Calculated properties

Crystal & Symmetry & System & Theory & Remark & Result & experiment \\
\hline
monoclinic HfZrMo$_4$O$_{16}$ & No. 12 & - & GGA-PBEsol & doubtful & electron effective mass 0.93 mₑ & - \\
tetragonal Na$_3$GaI$_4$ & No. 139 & ε_[110] = +1.5%, uniaxial & HSE & - & computed minimum direct band gap 2.753 eV; ΔE vs. the undeformed cell 0.456 meV/atom; stress along the uniaxial loading direction (positive for tension) 0.281 GPa & - \\
rhombohedral W$_4$Cr$_9$ & No. 166 & biaxially strained by -0.8% in the (0001) plane & r²SCAN & - & lattice constant a 4.683 angstrom; lattice parameter c 26.16 angstrom; ρ 12.06 g/cm^3; mean nearest-neighbour (NN) spacing 2.441 angstrom; distance from tungsten to the closest atom in its first coordination shell 2.692 angstrom; largest W–ligand distance in the first coordination shell 2.934 angstrom & - \\
orthorhombic carbon dioxide & No. 62 & Pnma starting geometry & HSE06+D3 & doubtful: two programs disagree under rVV10 & lattice constant a 9.184 angstrom & - \\
beta-GaSe & P63/mmc & +2% uniaxial strain along [11-20], other dimensions held & DFT-LDA & - & computed electronic band gap 0.63 eV & unstrained GaSe (P63/mmc): band gap = 1.98 eV (295 K, optical absorption) \\
FePt3Pd3 & Cm & - & PET-OMat-S (machine-learned potential) & - & bulk modulus B 167 GPa & - \\
CaLa2PbO6 & R-3 & - & HSE & - & computed electronic band gap 4.22 eV & - \\
trigonal sodium hexafluorostannate & No. 162 & - & HSE & - & computed minimum direct band gap 7.574 eV & - \\